Calculated properties

stannite-type copper zinc silicon sulfide
functional: AK13
hole effective mass (harmonic mean over directions): 0.858 m_e

zinc diphosphide (Pna2₁)
functional: PBEsol
hole effective mass (harmonic mean over directions): 0.385 m_e
Voigt–Reuss–Hill shear modulus: 44.85 GPa
Young's modulus (Voigt–Reuss–Hill average): 112.8 GPa
largest normal-mode wavenumber at the simulation cell's Brillouin-zone center: 468.4 cm^-1
Poisson's ratio (Hill): 0.258
longitudinal wave speed c_L in a polycrystal: 6.140 km s⁻¹
measured: ZnP2 (P21/c): hole mass = 4.27 m_e (along a, exciton reflectivity and transmission spectra); ZnP2 (P43212): shear modulus = 39.3 GPa (by ultrasound, on a single crystal)

ZnMg₃CsPAs₂ (Pmm2)
functional: LDA
hole effective mass (harmonic mean over directions): 0.416 m_e

Zn₂CdRb₂O₄ (C2/m)
functional: PBEsol
remark: doubtful
hole effective mass (harmonic mean over directions): 1.594 m_e

Al₂S₂BrI (Pmm2)
functional: optB88-vdW
remark: doubtful
hole effective mass (harmonic mean over directions): 0.509 m_e

Pb₄S₂SeTe (Cm)
functional: MS0
remark: doubtful
hole effective mass (harmonic mean over directions): 0.114 m_e

InPtTa (F4̄3m)
functional: LDA
hole effective mass (harmonic mean over directions): 0.232 m_e

ZnAgCuSiS₄ (I4̄)
functional: LDA
remark: doubtful
hole effective mass (harmonic mean over directions): 0.453 m_e

Mg2Pb2PAs3 (C2)
functional: MGGAC
hole effective mass (harmonic mean over directions): 0.224 m_e

SnAlRe (I4mm)
functional: r2SCAN
remark: doubtful
hole effective mass (harmonic mean over directions): 0.619 m_e

Al₈NP₇ (P4̄m2)
functional: r2SCAN
hole effective mass (harmonic mean over directions): 0.499 m_e

AlPtTa (F4̄3m)
functional: SCAN
hole effective mass (harmonic mean over directions): 0.233 m_e

La2TlO4F (C2/m)
functional: r2SCAN
remark: doubtful
hole effective mass (harmonic mean over directions): 1.809 m_e

RbAu2PTe4 (I222)
functional: r2SCAN
hole effective mass (harmonic mean over directions): 0.659 m_e

CuAu-ordered copper indium sulfide (P4̄m2)
functional: r2SCAN
hole effective mass (harmonic mean over directions): 0.235 m_e
Voigt–Reuss–Hill shear modulus: 27.40 GPa
Young's modulus (Voigt–Reuss–Hill average): 73.20 GPa
elastic tensor component C11: 125.5 GPa
elastic tensor component C12: 38.24 GPa
measured: CuInS2 (roquesite, I-42d): hole mass = 1.3 m_e (Hall effect)

Cs₂SeS₂ (Cmc2₁)
functional: N12
hole effective mass (harmonic mean over directions): 3.123 m_e